Computed values

| Crystal | Space group | Case | Functional | Remark | Total (electronic + ionic) dielectric constant | expt. |
|---|---|---|---|---|---|---|
| Ag<sub>2</sub>MgS<sub>4</sub>Si | I-42m, #121 | at 1 GPa | LDA | - | 8 | - |
| α-cristobalite GeO<sub>2</sub> | - | +2.25% uniaxial strain along [100], other dimensions held | r²SCAN | - | 5 | unstrained GeO2 (P42/mnm): static permittivity 14.5 (single crystal, in the basal plane, infrared reflectance) |
| Ag<sub>2</sub>SnF<sub>6</sub> (silver tin fluoride) | P-31m, #162 | - | r2SCAN+D3(BJ)-ATM | - | 7 | - |
| ZnTiF<sub>6</sub> (zinc titanium fluoride) | C2/m, #12 | - | r²SCAN | - | 8 | - |
| tetragonal LiYO2 | I41/amd | - | PBEsol | - | 30 | - |
| ordered Sr<sub>0.5</sub>Ca<sub>0.5</sub>TiO<sub>3</sub> | R3, #146 | - | PBEsol | - | 18 | Sr0.5Ca0.5TiO3 (alloy): static permittivity 236 (ceramic, at 1.2 GHz) |
| ordered Mg<sub>0.8</sub>Cd<sub>0.2</sub>S<sub>0.2</sub>Se<sub>0.8</sub> | Imm2, #44 | - | PBEsol | - | 8 | - |
| MgAg<sub>2</sub>Te<sub>2</sub> (magnesium silver telluride) | P-3m1, #164 | - | PBEsol | doubtful | 25 | - |
| AgScSeTe | R-3m, #166 | - | r²SCAN | - | 26 | - |
| Hf2ZrS6 | Cm | +1% uniaxial strain along [100] | PBEsol | doubtful | 37 | - |
| LiAuC2 | P-6m2 | - | PBEsol | - | 8 | - |
| ordered Ge<sub>0.2</sub>Si<sub>0.8</sub>C | I-4, #82 | - | PBEsol | - | 11 | - |